Computed values

DFT-PBEsol gives AlAuLa (P-62m) a volume of 23 Å³ per atom.

rSCAN predicts that AlYGe (P-62m) has a formation energy of -0.6 eV per atom.

DFT-r2SCAN gives SnPdPt (C2/m) a lowest optical phonon at the zone centre (negative if imaginary) of 49.74 cm⁻¹.

DFT-HSE06 predicts that Cu2ZnGeS4 (I-4) (on the lattice of Cu2ZnSnS4) has a computed band gap of 1.6 eV. Experimentally, unstrained Cu2ZnGeS4 (I-4) has a band gap of 2.11 eV (10 K, optical transmission).

DFT-PBEsol gives Sn4GeTe5 (I4) a shear modulus (Hill average) of 27.38 GPa, a Young's modulus (Hill average) of 67.92 GPa, an elastic constant C11 of 122.6 GPa, an elastic constant C12 of 19.50 GPa and an elastic constant C13 of -0.39 GPa.

DFT-PBEsol gives ZnZr2Cd2 (I4/mmm) a resistivity times mean free path, ρλ (along c) of 44.23 10⁻¹⁶ Ω m².

HSE12s predicts that Cd2Zn5Se7 (R3m) (on the lattice of Cd2Zn5S7) has a computed band gap of 2.3 eV.

DFT-HSE06 predicts that rock-salt zirconium carbide (+2% [111] uniaxial strain, lateral dimensions fixed) has a computed band gap of 0.0 eV.

MS0 predicts that Cd3PdIr2 (Cmmm) has a density of states within about 0.2 eV of the Fermi level of 0.540 states/eV per atom.

DFT-PBEsol predicts that MnNi5P (P4/mmm) has a transverse speed of sound in a polycrystal of 3.413 km/s and an elastic Debye temperature of 508.8 K.

DFT-PBEsol gives Zr3TaV4Ge4 (I4mm) an elastic constant C33 of 336.2 GPa, an elastic constant C44 of 98.40 GPa, a Poisson's ratio (Hill average) of 0.307, a longitudinal speed of sound in a polycrystal of 5.783 km/s, a transverse speed of sound in a polycrystal of 3.053 km/s and an elastic Debye temperature of 403.3 K.

HISS gives CsBrI2 (R-3m) a computed band gap of 2.8 eV.

DFT (LDA) predicts that W2TiC2 (Immm) has a volume of 11 Å³ per atom.

DFT-PBEsol gives AlNaTe2 (R-3m) (remark: doubtful: the gap is so narrow that the bands may be inverted) a hole mass (harmonic mean over directions) of 0.376 m_e.

DFT-r2SCAN predicts that SnLaZn (I4/mmm) (in the unit cell of MgLaSn) has a mean distance to the nearest neighbour of 3.150 Å and a mean distance from the Zn site to its 12 nearest neighbours of 3.248 Å.

PBEsol+D3(BJ) predicts that ZnRbCsSe (F-43m) has a bulk modulus of 20 GPa.